First-principles data

r2SCAN predicts that Al3GaIn2SbAs5 (Cm, monoclinic) has a volume of 25.6 Å^3/atom.

PBEsol predicts that Zr3HfSr4O12 (P4/m, tetragonal) has a volume of 13.7 Å^3/atom.

PET-OMat-S (machine-learned potential) gives In2Ga2AsSb3 (Cm, monoclinic) a volume of 31.5 Å^3/atom.

PET-OMat-S (machine-learned potential) gives CSi2 (Imma, orthorhombic) a volume of 12.5 Å^3/atom.

PBE gives AgCaP (P-62m, hexagonal) a volume of 20.2 Å^3/atom. As measured, AgCaP (P-62m) has a volume of 19.93 Å³/atom (diffraction).

PBE gives GaInAsSb (R3m, rhombohedral) a volume of 29.8 Å^3/atom.

PBEsol predicts that SnSiO4 (I41md) has a volume of 10.0 Å^3/atom.

PET-OMat-S (machine-learned potential) predicts that vacancy-ordered double perovskite K2PtBr6 (Fm-3m) has a volume of 32.7 Å^3/atom. Experimentally, K2PtBr6 (Fm-3m) has a volume of 30.80 Å³/atom (diffraction).

PBEsol predicts that GaSc2YN4 (Pmm2, orthorhombic) has a volume of 11.7 Å^3/atom.

PBEsol gives NiCoFeMn (Pmm2, orthorhombic) a volume of 10.3 Å^3/atom.

SevenNet-l3i5+D3(BJ) (machine-learned potential) gives KRb2AsCl5F (I4mm, tetragonal) a volume of 29.1 Å^3/atom.

r2SCAN gives CdCl2 (cadmium(II) chloride) (Pnnm, orthorhombic) a volume of 24.9 Å^3/atom. Measurements on CdCl2 (R-3m) find a volume of 24.94 Å³/atom (diffraction).